Computed values

Q: What does SCAN give for ScGe2SbSe5 [P3m1]?
A: The calculated band gap is 0.71 eV.

Task: estimate the HSE06@PBE result for R-niobium(V) oxide [C2/m] (biaxial ε_∥ = +1%, (001) plane) (remark: doubtful: the result may owe much to the strain of another method's geometry).
Answer: calculated band gap 4.26 eV
As measured, unstrained Nb2O5 (U3O8 type) has a band gap of 3.3 eV.

Task: estimate the DFT (PBEsol) result for Pt2PdNiSi4 [Pm] ((100) biaxial strain, ε_∥ = +2.4%, ε_⊥ = 0).
Answer: calculated band gap 0.00 eV

Task: estimate the HSE06@PBE result for W4Se7Te [P3m1].
Answer: calculated band gap 1.10 eV

Q: What does HSE06@PBE give for NaLiNb2O6 [R3] (biaxial ε_∥ = +2%, (11-20) plane)?
A: The calculated band gap is 4.96 eV.

Task: estimate the hybrid DFT (HSE06) result for Mo2S2SeTe [P3m1].
Answer: calculated band gap 0.76 eV

Q: What does HSEsol give for NaI [Fm-3m] (-4.5% uniaxial strain along [111])?
A: The calculated band gap is 4.48 eV.
In the lab, unstrained NaI (Fm-3m) shows a band gap of 5.9 eV (at an uncertain temperature).

Q: What does hybrid DFT (HSE06) give for InGaP2 [P-4m2] (with the lattice vectors of InGaAs2)?
A: The calculated band gap is 0.92 eV.
As measured, InGaP2 (phase not stated) has a band gap of 1.83 eV (p-type layer in tandem cell).

Task: estimate the HSE06@PBE result for SnZnS2 [P-6m2].
Answer: calculated band gap 1.23 eV

Q: What does DFT (r2SCAN) give for iridium ditelluride (IrTe2) [P-3m1] ((11-20) biaxial strain, ε_∥ = +1.5%, ε_⊥ = 0)?
A: The calculated band gap is 0.00 eV.
As measured, unstrained IrTe2 (C2/m) has a band gap of 0 eV (a metal, no gap).

Q: What does hybrid DFT (HSE06) give for Sc3AlN4 [Cmmm]?
A: The calculated band gap is 1.35 eV.

Q: What does hybrid DFT (HSE06) give for CdSn3O4 [P4mm]?
A: The calculated band gap is 0.96 eV.